Computed values

ZnMn3O4 (P21)
functional: r²SCAN
ρ_calc: 4.82 g/cm³
ΔE vs. competing phases: 17 meV per atom
cohesive energy: 4.63 eV per atom

ScNbFeB2 (Cmmm)
functional: r²SCAN
net magnetization: 0.00 μB per atom

Au3In (P63/mmc)
functional: r²SCAN
atomic volume: 18.4 Å³ per atom
experimental value: Au3In (Pmmn): volume = 17.98 Å³/atom (diffraction)

KCoCl3 (Pm-3m)
functional: r2SCAN+U
largest local moment: 2.64 μ_B
μ_0M_s: 0.00 T
energy of the lowest non-ferromagnetic order relative to the ferromagnetic state: -85 meV per magnetic atom

CoMnRh2O6 (R3)
functional: r2SCAN+U
modulus of elasticity in shear: 83 GPa
elastic modulus (E): 218 GPa

Mn2ScTaO6 (R3)
functional: r²SCAN
ρ_calc: 6.22 g/cm³
ΔE vs. competing phases: 6 meV per atom
cohesive energy: 6.39 eV per atom

CaCo2As2 (I4/mmm), transition: Curie
functional: PBE linear response
θ_CW (linear response): 275 K
linear-response magnon bandwidth W: 353 meV
spin-wave stiffness D from linear response: 386 meV Å²

NaCuNiF6 (P21)
functional: r2SCAN+U
largest local moment: 1.54 μ_B
μ_0M_s: 0.00 T
magnitude of the spin polarisation of the Fermi-level density of states: 100 %
energy of the lowest non-ferromagnetic order relative to the ferromagnetic state: -65.1 meV per magnetic atom

Ti2SnS5 (P21/m), start: r²SCAN
functional: G0W0@r2SCAN
minimum direct G0W0 band gap (r2SCAN starting point): 1.13 eV
r2SCAN-based G0W0 direct–fundamental gap difference: 0.05 eV

Hf2BeAl3 (P63/mmc)
functional: r²SCAN
modulus of elasticity in shear: 107.3 GPa
elastic modulus (E): 252 GPa

MnNb2O6 (C2/m)
functional: r2SCAN+U
calculated band gap E_g: 2.83 eV

CaRu2SiAs (P4/mmm)
functional: r2SCAN+rVV10
net magnetization: 0.00 μB per atom

MnNiGe (P4/nmm)
functional: r²SCAN
net magnetization: 1.06 μB per atom

LaAgHgAs2 (P3m1)
functional: r2SCAN+rVV10
E_form: -0.70 eV per atom

KSnF3 (R3c)
functional: PBE0
calculated band gap E_g: 5.85 eV

BaZrTe3 (Pnma)
functional: r2SCAN+rVV10
net magnetization: 0.00 μB per atom

Pb3Nb4O13 (R3m)
functional: r²SCAN
atomic volume: 15.0 Å³ per atom

TiAs2O7 (C2/c)
functional: r²SCAN
atomic volume: 12.6 Å³ per atom
experimental value: volume = 12.46 Å³/atom (298 K, diffraction)

Pb(OH)3 (P3)
functional: r2SCAN+rVV10
atomic volume: 10.6 Å³ per atom

KCoO2 (I-42d)
functional: r²SCAN
atomic volume: 14.6 Å³ per atom
experimental value: KCoO2 (P4/nmm): volume = 14.36 Å³/atom (diffraction)

CsPaI6 (I41)
functional: GGA-PBE
net magnetization: 0.00 μB per atom

K2Sr(O2)2 (P-6m2)
functional: r²SCAN
atomic volume: 18.6 Å³ per atom

Co2Al2Se2S3 (C2)
functional: r²SCAN
largest local moment: 2.27 μ_B
μ_0M_s: 0.00 T
energy of the lowest non-ferromagnetic order relative to the ferromagnetic state: -84 meV per magnetic atom

GdPdBi (F-43m)
functional: GGA-PBE
ρ_calc: 10.08 g/cm³
ΔE vs. competing phases: -122 meV per atom
cohesive energy: 4.25 eV per atom
DOS at E_F: 0.02 per eV per atom